formula	symmetry	method	resistivity ρ at 300 K [μΩ-cm]	experimental value
MgZrGa2	P4/mmm	r²SCAN	9.3	-
NbP	P6̄m2	GGA-PBEsol	24.3	NbP (non-centrosymmetric tetragonal, I41md): resistivity = 33 μΩ cm (single crystal, 300 K, electrical transport)
NiCaAsH	P3m1	r²SCAN	15.8	-
LiThB	P-62m	r²SCAN	140.5	-
AlB2-type Al₂Th	-	GGA-PBEsol	16.5	-
InTi₄C₃	R3̄m	GGA-PBEsol	16.5	-
L12 HfAl3	Pm-3m	GGA-PBEsol	7.7	HfAl3 (I4/mmm): resistivity = 16.8 μΩ cm (293 K)
Sc₂O	I4₁/amd	r²SCAN	53.1	-
AlY₂Si₂	Immm	GGA-PBEsol	25.2	-
LaRhSiH	P4/nmm	GGA-PBEsol	40.0	-
RhHg2	P4/mmm	GGA-PBEsol	5.1	-
Rh₂KB₂	I4/mmm	GGA-PBEsol	21.1	-
GaCu₂Sr	R3̄m	r²SCAN	14.3	-
Tc₂MoTa	Fm3̄m	r²SCAN	26.6	-
Ga₂Sr₂S	R3̄m	GGA-PBEsol	46.7	-
PdLiH	P4/mmm	r²SCAN	3.8	-